{"formula": "KNaLaNbO5", "sg": "P4/nmm", "case": "(100) surface, 8.6 Å film", "xc": "HSE12s", "remark": "doubtful: it includes the strain energy of another functional's geometry", "surface energy per unit area [J m⁻²]": 0.81}
{"formula": "U2AsN2", "sg": "P-3m1, trigonal", "xc": "AM05", "density of states within about 0.4 eV of the Fermi energy [states/eV per atom]": 1.722, "spin polarisation of the electronic states near the Fermi level [%]": 53.17, "highest spin moment of any atom [μ_B]": 1.262, "measured": "ordered moment 1.3 μB (for U, 4.2 K)"}
{"formula": "W5Ag3", "sg": "Immm, orthorhombic", "xc": "DFT-PBEsol", "remark": "without LO-TO splitting", "top zone-centre optical mode [cm⁻¹]": 215}
{"formula": "AgNCO", "sg": "Cmcm", "xc": "CAM-B3LYP", "theoretical largest eigenvalue gap in the neighborhood of the Fermi level [eV]": 6.481, "theoretical HOMO-LUMO gap [eV]": 6.481, "measured": "optical gap 4.0 eV (optical)"}